| crystal | space group | theory | cell volume per atom [Å^3/atom] | experimental value |
|---|---|---|---|---|
| Tl3PS4 | No. 62 | r2SCAN+rVV10 | 26.5 | volume 26.53 Å³/atom (diffraction) |
| delta-AlO2H | No. 31 | r2SCAN+D4 | 7.0 | volume 7.05 Å³/atom (diffraction) |
| eulytine-type Bi4Ge3O12 | - | PBEsol | 15.2 | volume 15.34 Å³/atom (diffraction) |
| cotunnite-type CaH2 | No. 62 | vdW-DF2 | 12.2 | volume 12.25 Å³/atom (150 K, diffraction) |
| KZn4B3O9 | No. 13 | revPBE | 13.8 | volume 12.70 Å³/atom (diffraction) |
| cubic Rb2S | - | HSE06+D3 | 36.5 | volume 37.31 Å³/atom (diffraction) |
| lithium barium gallium selenide LiBa4Ga5Se12 | No. 114 | rev-vdW-DF2 | 27.8 | volume 27.35 Å³/atom (93 K, diffraction) |
| cerium silicide CeSi | No. 62 | SCAN | 23.7 | volume 24.42 Å³/atom (diffraction) |
| vacancy-ordered layered perovskite Bi2Cs3Br9 | - | PBE | 42.1 | volume 38.79 Å³/atom (diffraction) |
| Ti2Sm2O5S2 | No. 139 | rVV10 | 15.8 | volume 15.22 Å³/atom (diffraction) |
| hexagonal Mn5Si3 | - | PBEsol | 11.0 | volume 12.44 Å³/atom (diffraction) |
| NaSc(SeO3)2 | Pnma | AM05 | 14.7 | volume 14.24 Å³/atom (298 K, diffraction) |